Ga4Al3N4P3 [Imm2, No. 44], ε_[010] = +3%, uniaxial by rev-vdW-DF2 -> mean atomic volume 15.0 Å^3/atom
C6H8O2 [C2/c], at 8 GPa by r2SCAN+D3(BJ) -> mean atomic volume 6.7 Å^3/atom; vs measured: C6H8O2 (C2/c) at ambient pressure: volume = 9.31 Å³/atom (150 K, diffraction)